Benchmark for hcp Tm (P63/mmc)

Net moment: expt.: 7.14 μB (saturation moment per atom, extrapolated to 0 K) | calculated: LDA 1.131 μB/atom; PBEsol 1.084 μB/atom; r2SCAN 1.161 μB/atom; PBE 1.139 μB/atom
C12: expt.: 33.5 GPa (ultrasonic velocities at room temperature) | calculated: LDA 24.7 GPa; vdW-DF3-opt2 27.9 GPa; vdW-DF2 28.2 GPa; PBE 27.4 GPa; optB86b-vdW 28.2 GPa; rev-vdW-DF2 27.9 GPa; OFR2 29.8 GPa; BEEF-vdW 29.4 GPa; PBE+D3 27.7 GPa; r2SCAN 32.3 GPa; BLYP 25.4 GPa; optB88-vdW 28.2 GPa; PBEsol 27.5 GPa; revTPSS 28 GPa
Transverse speed of sound: expt.: 1.809 km/s (293 K); 1.77 km/s | calculated: rev-vdW-DF2 1.82 km/s; LDA 1.77 km/s; LAK 1.98 km/s; PBE 1.82 km/s; revPBE 1.81 km/s; rVV10 1.83 km/s; optB86b-vdW 1.83 km/s; MS2 1.86 km/s; vdW-DF2 1.78 km/s; r2SCAN 1.9 km/s; vdW-DF3-opt2 1.82 km/s; r²SCAN+D4 1.9 km/s; revPBE+D3 1.86 km/s; PBEsol 1.84 km/s